DFT results

| Crystal | Space group | Method | Remark | Result | measured |
|---|---|---|---|---|---|
| NbV2O6 | P21/c | r²SCAN+U | the magnetic order is undecided | net magnetic moment μ 0.33 μB/atom | - |
| Nb5As4 | I4/m, #87 | GGA-PBEsol | - | net magnetic moment μ 0.00 μB/atom | - |
| LaNbS4 | P2/c | PET-MAD, harmonic, on a structure that the potential relaxed and DFT didn't | - | lowest zone-center optical phonon frequency (MLIP, imaginary shown as negative) 67 1/cm; MLIP highest zone-center phonon frequency without the non-analytical correction 430 1/cm; phonon ω_min over cell-doubling q (ML potential, < 0 if imaginary) 42 1/cm; most negative phonon frequency (MLIP, 0 if no imaginary modes) 0 1/cm; phonon ω_max (MLIP) 437 1/cm; first moment of the normalised phonon DOS from a machine-learned potential 202 1/cm | - |
| barium sulfate | Pnma, #62 | r²SCAN | - | crystallographic density Dx 4.45 g/cm^3; formation energy with respect to competing phases -156 meV/atom; atomization energy per atom 5.15 eV per atom | density 4.48 g/cm³ (baryte, 293 K), cohesive energy 2929 kJ/mol (298 K, standard enthalpy of atomisation) |
| CoPdGe | Pnma | GGA-PBEsol | the magnetic order is undecided | net magnetic moment μ 0.07 μB/atom | - |
| Mo4Ni3Si5 | Amm2, #38 | r²SCAN | - | modulus of elasticity in shear 120 GPa; Young's modulus (Y) 311 GPa | - |
| LaIn3O6 | P2_12_12_1, #19 | r²SCAN | - | crystallographic density Dx 7.00 g/cm^3; formation energy with respect to competing phases 24 meV/atom; atomization energy per atom 5.12 eV per atom | - |
| B3N3I2 | C2, #5 | diffusion Monte Carlo on cohesion (with LDA's fixed nodes) | - | atomisation energy per atom calculated with diffusion QMC 5.45 eV per atom | - |
| LaFeSiH | P4/mmm, #123 | r²SCAN | - | net magnetic moment μ 0.00 μB/atom | - |
| Rb2K4CdP2Te | R-3m, #166 | HSE | - | calculated direct band gap 1.70 eV; calculated band gap in the presence of spin-orbit coupling 1.63 eV | - |
| NaSiON | Pna2_1, #33 | r²SCAN | - | crystallographic density Dx 2.89 g/cm^3; atomization energy per atom 5.18 eV per atom | - |
| Cu3Au-type VPt3 | - | LDA | - | maximum local magnetic moment 1.28 μ_B; μ_0M_s 0.26 T; magnitude of the spin polarisation P at the Fermi energy 75 %; energetic preference for ferromagnetism over the lowest-lying alternative ordering 37 meV per magnetic atom | saturation moment per atom 0.025 μB (4.2 K, high-field magnetization to 150 kOe); VPt3 (phase not stated): ordered moment 1 μB (for V, 1.7 K, atomically ordered) |